DFT results

| crystal | symmetry | system | functional | remark | result | observed |
|---|---|---|---|---|---|---|
| Ba2CuO3 | Immm | +1.5% biaxial strain in the (001) plane | MACE-MPA-0 (machine-learned potential) | without LO-TO splitting | highest-frequency Γ mode without LO–TO splitting 457 cm^-1 | - |
| monoclinic Sn$_3$Pb$_3$C$_4$Ge$_2$ | Cm, monoclinic | - | LDA | - | formation energy per atom 0.93 eV per atom | - |
| trigonal ZrTaC$_2$ | P-3m1, trigonal | - | r2SCAN | - | density 10.23 g/cm³; average nearest-neighbour interatomic distance 2.274 Å; lattice constant a 3.238 Å; length of lattice vector c 15.89 Å; Zr-site bond length averaged over the 6 nearest neighbours 2.330 Å | - |
| rhombohedral In$_3$Al$_2$N$_4$As | R3m, rhombohedral | -3% biaxial strain in (10-10), no Poisson relaxation | r2SCAN | - | lowest ω$_{opt}$(Γ) (< 0 if imaginary) 38.37 cm^-1 | - |
| trigonal SrOsRuO$_6$ | P312, trigonal | - | PBEsol | - | formation energy per atom -1.55 eV per atom | - |
| trigonal V$_3$S$_4$Se$_2$ | P3m1, trigonal | - | PBEsol+SOC | - | net spin moment 0.23 μB/atom | - |
| InS | Pnnm | +1% biaxial strain in the (001) plane | r2SCAN | - | lattice constant a 4.743 Å; unit cell dimension b 10.78 Å; length of lattice vector c 3.952 Å; density 4.829 g/cm³; average nearest-neighbour interatomic distance 2.537 Å; smallest first-neighbour distance of sulfur 2.537 Å | InS (orthorhombic, Pnnm): a = 4.451, b = 10.65, c = 3.946 Å (single crystal, 275 K, single-crystal X-ray diffraction, on the paper's own axes); unstrained InS (Pnnm): density 5.18 g/cm³ |
| orthorhombic ZrHf$_3$C$_4$ | Cmmm, orthorhombic | - | LDA | - | N(E) within ~0.2 eV of E$_F$ 0.147 states/eV per atom | - |
| ZnCdAs2O7 | Cc | - | PBEsol | - | formation energy per atom -1.31 eV per atom | - |
| In2AlGaAs2Sb2 | Pm | +3% biaxial strain in the (001) plane | optB88-vdW | - | energy difference ΔE with respect to the unstrained lattice 14.53 meV atom⁻¹; mean in-plane normal stress in the tension-positive convention 2.539 GPa | - |
| cubic YAu$_5$ | F-43m, cubic | - | SevenNet-0 (machine-learned potential) | - | atomic volume 20.1 Å³ per atom | - |
| rhombohedral RhScAl$_2$S$_6$ | R-3, rhombohedral | - | HSE06 | - | effective mass of electrons 0.79 m₀ | - |
| rhombohedral Zr$_3$Bi$_2$ | R-3m, rhombohedral | - | OFR2 | - | formation energy per atom -0.32 eV per atom | - |
| Rb2PdF5 | P4/mmm | - | r2SCAN | - | formation energy per atom -2.35 eV per atom | - |
| orthorhombic Mg$_2$SiO$_4$ | Cmc2$_1$, orthorhombic | +2.4% isotropic strain within the (001) plane | r2SCAN | - | energy difference ΔE with respect to the unstrained lattice 11.16 meV atom⁻¹; mean in-plane normal stress in the tension-positive convention 7.995 GPa | - |
| TiWPtAl3 | Amm2 | -3% uniaxial strain along [010] | WC | - | N(E) within ~0.2 eV of E$_F$ 0.318 states/eV per atom | - |
| monoclinic Pd$_2$AuIn$_4$ | C2/m, monoclinic | - | LDA | doubtful: it includes the strain energy of another functional's geometry | formation energy per atom -0.38 eV per atom | - |
| tetragonal Li$_2$MnSnSe$_4$ | I-4, tetragonal | -1.5% isotropic strain within the (001) plane | HSE06 | - | frequency of the highest optical mode at Γ in the computed cell 347.4 cm^-1; largest single-site spin moment (m$_{max}$) 4.532 μB; energy difference ΔE with respect to the unstrained lattice 1.199 meV atom⁻¹; mean in-plane normal stress in the tension-positive convention -0.509 GPa | - |
| orthorhombic MgTiRuIr | Imm2, orthorhombic | - | PBEsol | - | theoretical bandgap 0.00 eV | - |
| tetragonal YVO$_4$ | P4/nbm, tetragonal | - | r2SCAN | - | transverse elastic wave velocity in the polycrystal 3.635 km/s; Debye temperature (elastic) 533.6 K | - |
| rhombohedral Zn$_2$TiGeO$_6$ | R3, rhombohedral | - | BEEF-vdW | - | formation energy per atom -1.95 eV per atom | - |
| rhombohedral CdCN$_2$ | R-3m, rhombohedral | - | LDA | - | atomic volume 12.6 Å³ per atom | volume 13.10 Å³/atom (diffraction) |
| NbCoP | P-62m | - | r2SCAN | - | phonon-limited in-plane resistivity ρ$_{ab}$ at 300 K 102.6 μΩ·cm; ρ$_c$ (phonon-limited, 300 K) 89.83 μΩ·cm; λ$_{ep}$ 0.454; mean free path of electrons at 300 K 2.718 nm | - |
| orthorhombic Mg$_2$SnZnO$_4$ | Pmm2, orthorhombic | - | optB88-vdW | - | effective mass of electrons 0.36 m₀ | - |